PBEsol predicts that GaAl2B2N5 [R3m] (R3m order with 25% unlike pairs) has a volume of 8.8 Å³ per atom.
PET-MAD-S 1.6 (machine-learned potential) gives InSc2N3 [I4/mmm] a volume of 11.8 Å³ per atom.
In experiments on unstrained ZnS (P63mc), the volume is 19.81 Å³/atom (diffraction). Stillinger-Weber (force field) gives ZnS [P3m1] (+2.4% biaxial strain in the (0001) plane) a volume of 20.2 Å³ per atom.
PW91 gives LiMg2Ag [Fm-3m] (+1.5% uniaxial strain along [111]) a volume of 18.8 Å³ per atom.
MACE-MPA-0 (machine-learned potential) gives CdZn3O4 [Cm] (+1% biaxial strain in the (100) plane) a volume of 13.6 Å³ per atom.
MACE-MPA-0 (machine-learned potential) predicts that Y2Sc2InGa2N7 [Imm2] (+1% biaxial strain in the (010) plane) has a volume of 12.4 Å³ per atom.
r2SCAN predicts that AlTa5C6 [P-3m1] has a volume of 10.9 Å³ per atom.
PBEsol predicts that K4InTaCl12 [R-3m] (-3% biaxial strain in the (0001) plane) has a volume of 26.9 Å³ per atom.
Experiment gives BiOCl (P4/nmm) a volume of 18.59 Å³/atom (diffraction). PBE+D3(BJ) predicts that matlockite-type BiOCl has a volume of 18.6 Å³ per atom.
PET-MAD-S 1.6 (machine-learned potential) predicts that K2BrCl [P4/mmm] has a volume of 29.2 Å³ per atom.
In experiments on CrN (Fm-3m) at ambient pressure, the volume is 8.92 Å³/atom (diffraction). PBEsol gives CrN [I4/mmm] (at 5 GPa) a volume of 8.3 Å³ per atom.
PBEsol predicts that GaAl6N7 [R3m] (at 20 GPa) has a volume of 9.8 Å³ per atom.
SevenNet-0 (machine-learned potential) gives ScNbO4 [P-4m2] a volume of 10.7 Å³ per atom.
PBE+D3(BJ) gives W2SeTe3 [P3m1] (-2.4% biaxial strain in the (0001) plane) a volume of 22.2 Å³ per atom.
When P2O3 (P21/m) is measured, the volume is 16.60 Å³/atom (diffraction). PBE gives P2O3 [Pccn] a volume of 15.3 Å³ per atom.
PBE+D3(BJ) gives B2 LiMg a volume of 18.7 Å³ per atom.
PBE predicts that Hf4PdCd [C2/m] (-1% uniaxial strain along [010]) has a volume of 20.7 Å³ per atom.
PBE predicts that CdCuO2 [P4/mmm] has a volume of 12.0 Å³ per atom.
CHGNet 0.3.0 (machine-learned potential) predicts that In2MnF4 [I4/mmm] has a volume of 17.7 Å³ per atom.
vdW-DF-cx predicts that ZrNbCN [P4/mmm] (-1% uniaxial strain along [001]) has a volume of 11.5 Å³ per atom.
MACE-MPA-0 (machine-learned potential) gives BaSrIrO4 [I4mm] a volume of 15.1 Å³ per atom.
TPSS gives CdZn2S3 [P3m1] (-3.6% uniaxial strain along [1-100]) a volume of 21.4 Å³ per atom.
SCAN predicts that TaNbCN [P3m1] (at 5 GPa) has a volume of 10.6 Å³ per atom.
In experiments on Ba2CaOsO6 (Fm-3m) at ambient pressure, the volume is 14.60 Å³/atom (diffraction). PET-OMat-S (machine-learned potential) predicts that double perovskite Ba2CaOsO6 (at 6 GPa) has a volume of 14.4 Å³ per atom.